Calculations on C15 ZrZn2 (Fd-3m) with DFT-r2SCAN yield a V/N of 16.5 Å3/atom. Experiment gives it a volume of 16.86 Å³/atom (diffraction).